Calculated properties

orthorhombic Rb₂Li₂ZrSe₄ in C222, #21 by HSE06 -> calculated smallest valence-to-conduction band gap at the same k-point 3.354 eV, mh* (harmonic average over directions) 0.957 m_0
chalcopyrite MgSiP2 in I-42d, -3% uniaxial strain along [110] by HSE06 -> calculated smallest valence-to-conduction band gap at the same k-point 2.129 eV, mh* (harmonic average over directions) 0.381 m_0, E_strain 5.398 meV atom⁻¹, longitudinal stress in uniaxial tension (+) or compression (−) -2.791 GPa [experiment: unstrained MgSiP2 (chalcopyrite, I-42d): band gap 2.03 eV]
tetragonal ordered Sn₀.₅Ge₀.₅O₂ in I4₁/amd, #141 by LDA -> calculated smallest valence-to-conduction band gap at the same k-point 1.208 eV
orthorhombic BiN₂F₅ in Immm, #71 by HSE06+D3 -> calculated smallest valence-to-conduction band gap at the same k-point 4.692 eV
scheelite-type LuVO4 in I41/a, +0.75% shear strain between [001] and [100] by HSE06 -> calculated smallest valence-to-conduction band gap at the same k-point 4.137 eV [experiment: unstrained LuVO4 (I41/amd): band gap 3.87 eV (luminescence excitation spectra)]
monoclinic C₂H₁₂F₆N₆Ti in C2/m, #12, -1.2% isotropic strain within the (001) plane by HSE06+D3 -> calculated smallest valence-to-conduction band gap at the same k-point 4.407 eV, E_strain 0.689 meV atom⁻¹, average in-plane stress (tensile positive) -0.922 GPa
Sr3CaSe4 in Pm-3m, +1.12% shear strain between [110] and [001] by PBEsol -> calculated smallest valence-to-conduction band gap at the same k-point 1.961 eV
orthorhombic SrYAgSe₃ in Cmcm, #63, +1.5% isotropic strain within the (100) plane by HSE06 -> calculated smallest valence-to-conduction band gap at the same k-point 2.426 eV
trigonal KNiO₆I in P312, #149, uniaxial [0001] strain of +2.4% by PBEsol -> calculated smallest valence-to-conduction band gap at the same k-point 1.263 eV
ZrSn2PtSe8 in P2/m, at 1 GPa by HSE06+D3 -> calculated smallest valence-to-conduction band gap at the same k-point 0.942 eV
rutile SnO₂ in P4₂/mnm, #136, -2.25% isotropic strain within the (100) plane by GLLB-SC -> calculated smallest valence-to-conduction band gap at the same k-point 3.564 eV [experiment: unstrained SnO2 (P42/mnm): band gap 3.6 eV (300 K, optical)]
monoclinic Sb₃AsS₆ in P2₁/m, #11 by mTASK -> calculated smallest valence-to-conduction band gap at the same k-point 0.867 eV
tetragonal ordered Cd₀.₅Mg₀.₅S in I4̄2d, #122, keeping the PbMgS₂ lattice by MN15 -> calculated smallest valence-to-conduction band gap at the same k-point 3.675 eV
rhombohedral InAlO₃ in R3c, #161, -1.5% isotropic strain within the (0001) plane by rev-vdW-DF2 -> calculated smallest valence-to-conduction band gap at the same k-point 2.639 eV
Pb7SnTe8 in Fm-3m by HSE06 -> calculated smallest valence-to-conduction band gap at the same k-point 0.775 eV
monoclinic ordered Cu₂ZrTe₂.₅S₀.₅ in Cm, #8, +3% isotropic strain within the (001) plane by GW (G0W0 from r2SCAN) -> calculated smallest valence-to-conduction band gap at the same k-point 0.909 eV